Calculated properties

formula  symmetry  method  atomic volume [A^3/atom]  experiment
Eu2Mo3O12 (europium(III) molybdate)  C2/c  r2SCAN+U  14  volume 13.86 Å³/atom (300 K, diffraction)
K2MoO(O2)F4  Cmc21  r2SCAN+rVV10  15  -
NaNb3N4  P63/mmc  r²SCAN  11  -
CuNiF6  P-1  HSE06  11  -